First-principles data

At the DFT-PBE level, Pb2ZnS2Te (I4mm, tetragonal) shows a lattice constant a of 4.077 Å, a lattice constant c of 21.00 Å, a density of 6.388 g/cm³, a mean distance to the nearest neighbour of 2.742 Å, a shortest distance from S to its first shell of neighbours of 2.287 Å and a longest distance from S to its first shell of neighbours of 3.004 Å. At the DFT-PBE level, Cs2RbNi2Au5 (Amm2) shows a largest spin moment on one atom of 0.320 μB. According to B3LYP, Na2NiO2 (Immm, orthorhombic) (uniaxial [100] strain of +2%) has a computed smallest direct gap of 3.897 eV. At the PBE+U level, Sr2MoCrO6 (P-1, triclinic) shows a largest spin moment on one atom of 2.840 μB. At the DFT (r2SCAN) level, gallium arsenide (R-3m, rhombohedral) shows a volume of 23 Å³/atom. As measured, GaAs (F-43m) has a volume of 22.59 Å³/atom (diffraction). According to DFT-PBE, a 2D sheet of Sb2SeTe2 (biaxial strain ε_∥ = +1.5%) (remark: doubtful) has an electron affinity of 4.8 eV. According to WC, Fe3TlTe3 (P63/m, hexagonal) has a density of states within about 0.4 eV of the Fermi level of 0.677 states/eV per atom, a spin polarisation near the Fermi level of 34.19 % and a largest spin moment on one atom of 2.033 μB. According to PBE+D3, Li2BaSrH6 (P4/mmm, tetragonal) has a mean electron mass of 0.38 m_e. According to DFT (r2SCAN), IrMoO5 (Amm2, orthorhombic) (biaxially strained by -2.4% in the (001) plane) has a longest distance from Ir to its first shell of neighbours of 2.055 Å and a strain normal to the (001) plane of 1.105 %. According to SevenNet-0 (machine-learned potential), MgCuO2 (Pm, monoclinic) has a bulk modulus of 99 GPa. According to DFT-PBE, Li2AlBZrO6 (R3m) has an energy of formation of -2.5 eV/atom. According to PET-OMAD-S (machine-learned potential), aluminum thiophosphate (I-4, tetragonal) has an elastic constant C44 of 26.05 GPa, a Poisson's ratio (Hill average) of 0.231, a longitudinal speed of sound in a polycrystal of 4.374 km/s, a transverse speed of sound in a polycrystal of 2.586 km/s and an elastic Debye temperature of 304.3 K. According to rev-vdW-DF2, WTaSe3Te (P3m1, trigonal) (biaxially strained by +1.2% in the (0001) plane) has a strain normal to the (0001) plane of -0.587 %. According to DFT-PBE, HgSnSe2 (R-3m, rhombohedral) (remark: without LO-TO splitting) has a top optical phonon of 127 cm-1. At the DFT (r2SCAN) level, octalithium stannate (P63cm, hexagonal) shows an elastic constant C33 of 131.8 GPa, an elastic constant C44 of 56.56 GPa, a Poisson's ratio (Hill average) of 0.247, a longitudinal speed of sound in a polycrystal of 6.729 km/s, a transverse speed of sound in a polycrystal of 3.902 km/s and an elastic Debye temperature of 602.0 K. According to DFT (LDA), Ge3SiC2 (P3m1, trigonal) (external pressure of 2 GPa) has a density of states within about 0.2 eV of the Fermi level of 0.292 states/eV per atom.